First-principles data

GeSb in F-43m; PW91 (remark: doubtful: it includes the strain energy of another functional's geometry); energy difference ΔE vs. the rock salt (B1) structure 114.7 meV/atom
B4SbP3 in P-43m, +2% biaxial strain in the (110) plane; GFN1-xTB (tight binding); hole effective mass (harmonic mean over directions) 0.200 m0; strain energy per atom 10.95 meV/atom; half-trace of the in-plane stress tensor (compression negative) 6.520 GPa
orthorhombic Mg5ZnO6 in Cmmm, +0.5% biaxial strain in the (001) plane; PET-OMat-S (machine-learned potential); mean atomic volume 9.8 Å3/atom
WMoTe4 in P-6m2; GLLB-SC; electron band mass 0.42 m0
orthorhombic ferrous selenide in Cmme, +1.5% biaxial strain in the (001) plane; LDA; net magnetic moment μ 0.00 Bohr magnetons per atom
monoclinic ordered Ge0.5Si2.5N4 in Pm, +2% biaxial strain in the (001) plane, other dimensions held; PBEsol (remark: doubtful); strain energy per atom 14.05 meV/atom
wurtzite InN in P63mc, -0.75% biaxial strain in the (11-20) plane; PBE (remark: without LO-TO splitting); maximum zone-center phonon frequency (no LO-TO splitting) 545 cm-1; vs measured: InN (F-43m): highest zone-centre phonon 457 cm⁻¹ (film, Raman scattering)
orthorhombic W2MoO9 in Cmmm; MACE-MPA-0 (machine-learned potential); lowest zone-centre optic mode frequency (negative when imaginary) -209.5 cm-1
SnGe2C in P3m1; rev-vdW-DF2; mean atomic volume 19.1 Å3/atom
monoclinic ordered PbSe0.6Te0.4 in C2/m; r²SCAN0; computed direct band gap 1.660 eV
trigonal Ga2S2Se in P-3m1, at 0.5 GPa; PBE+D3(BJ); N(E) within ~0.2 eV of E_F 0.423 states/eV per atom
trigonal NbW2C2N in P3m1; PBE (remark: doubtful: it includes the strain energy of another functional's geometry); enthalpy of formation -0.45 eV atom⁻¹
monoclinic ordered CdTe0.5Se0.5 in Cm, -1.5% uniaxial strain along [010]; r2SCAN; hole effective mass (harmonic mean over directions) 0.243 m0; strain energy per atom 1.036 meV/atom; longitudinal stress in uniaxial tension (+) or compression (−) -0.624 GPa
rhombohedral BFO in R3c, spins ferromagnetic; PBEsol; mean atomic volume 11.7 Å3/atom; vs measured: BiFeO3 (R3c): volume 12.40 Å³/atom (10 K, diffraction)
MgZnO2 in P4/mmm, -1.5% biaxial strain in the (001) plane; rigid-ion Morse (force field) (remark: without LO-TO splitting); maximum zone-center phonon frequency (no LO-TO splitting) 662 cm-1
FeSb in Cmcm, -0.8% biaxial strain in the (001) plane; PBEsol; a-axis lattice constant 3.934 angstrom; length of lattice vector b 6.757 angstrom; unit cell dimension c 5.008 angstrom; mass density 8.863 g cm⁻³; mean nearest-neighbour distance 2.544 angstrom; minimum first-shell coordination distance d_min of Fe 2.504 angstrom; vs measured: unstrained FeSb (hexagonal, P63/mmc): density 8.05 g/cm³ (X-ray diffraction)
TiPtSTe3, two-dimensional (2D) nanosheet, -0.75% biaxial strain in its plane; r²SCAN+rVV10; N(E) within ~0.2 eV of E_F 0.222 states/eV per atom
rhombohedral Li2TaNbO6 in R3, +1.2% shear strain between [0001] and [1-100]; PBE (remark: doubtful); electron band mass 3.06 m0
monoclinic CrTiCN in Cm, +3.6% uniaxial strain along [010], other dimensions held; PBE; mean nearest-neighbour distance 2.078 angstrom; minimum first-shell coordination distance d_min of C 2.054 angstrom; longest C bond length in the first coordination shell 2.166 angstrom
MgZn3O4 in Cm, -4.5% biaxial strain in the (100) plane; r2SCAN; electron band mass 0.25 m0
InAl2N3 in Cc, +1.5% biaxial strain in the (010) plane, other dimensions held; LAK (remark: doubtful); hole effective mass (harmonic mean over directions) 0.824 m0
monoclinic InGaScAlO6 in Cm, +2.4% biaxial strain in the (001) plane; PBEsol (remark: doubtful); hole effective mass (harmonic mean over directions) 2.584 m0
RbH8ScN4 in P4/n; PBE; electron band mass 0.47 m0
hexagonal AlB3N4 in P-6m2, at 6 GPa; r²SCAN+D3(BJ); mean atomic volume 9.4 Å3/atom